First-principles data

| Crystal | Space group | System | Theory | Remark | Result | measured |
|---|---|---|---|---|---|---|
| perovskite potassium trifluorozincate | - | - | r2SCAN0 | of the electrons alone, at long wavelengths | index of refraction 1.46; linear birefringence 0.000 | refractive index 1.53 (at 589 nm) |
| monoclinic In4(P2S6)3 | P21/c | - | rev-vdW-DF2 | - | cell length a 6.831 Å; b-axis length 10.577 Å; c-axis lattice parameter 18.302 Å; angle between the a and c axes 107.45 ° | - |
| L12 ScAl3 | Pm-3m | - | PBE | - | V/N 17.3 Å³ per atom | - |
| double perovskite Sr2CaWO6 | P21/c | - | AM05 | - | V/N 13.8 Å³ per atom | volume 13.84 Å³/atom (293 K, diffraction) |
| Fe3Al2Si3O12 garnet | - | - | optB86b-vdW | - | cell length a 11.554 Å | a = 11.52 Å (almandine) |
| rock-salt BaS | Fm-3m | on the r2SCAN+rVV10 structure | B3LYP | - | computed smallest direct gap 3.70 eV | smallest direct gap 3.94 eV (NaCl type, single crystal, 2 K, direct gap at X point) |
| trigonal magnesium bismuthide | - | - | revPBE | - | second-order elastic constant C33 63.0 GPa; second-order elastic constant C44 11.5 GPa; second-order elastic constant C66 13.6 GPa | - |
| α-cadmium phosphide | P42/nmc | - | r2SCAN | - | c-axis lattice parameter 12.315 Å | a = 8.76, c = 12.31 Å (tetragonal) |
| zinc-blende aluminium phosphide | - | - | LDA | - | ΔEf -0.60 eV/atom | formation enthalpy -164.4 kJ/mol, or -0.8519 eV/atom (cubic, 298 K) |
| o-silicon phosphide | - | at the r2SCAN+rVV10 geometry | PBE0 | - | computed smallest direct gap 2.66 eV | band gap 1.71 eV |
| delafossite cuprous chromite | - | - | r2SCAN+rVV10 | - | cell length a 2.943 Å; c-axis lattice parameter 17.121 Å | a = 2.97, c = 17.09 Å (3-layer polytype, powder) |
| L12 TaRh3 | Pm-3m | - | revPBE+D3 | - | V/N 14.2 Å³ per atom | volume 14.38 Å³/atom (diffraction) |
| Na3MoO4Cl | P4/nmm | on the r2SCAN structure | G0W0 from r2SCAN | - | computed smallest direct gap 7.51 eV | - |
| NZP-type RbTi2(PO4)3 | - | - | vdW-DF2 | - | polycrystalline shear modulus G 55.7 GPa; Young's modulus (isotropic average) 143 GPa; isotropic Poisson's ratio 0.286; second-order elastic constant C11 159 GPa; second-order elastic constant C12 64.5 GPa; second-order elastic constant C13 92.5 GPa | - |
| antifluorite potassium telluride | - | - | HSE06, corrected for spin-orbit coupling | - | computed smallest direct gap 2.74 eV | - |
| Heusler Ni2TiGa | Fm-3m | - | PBEsol | - | ΔEf -0.58 eV/atom | formation enthalpy -170 kJ/mol (298 K, direct reaction calorimetry) |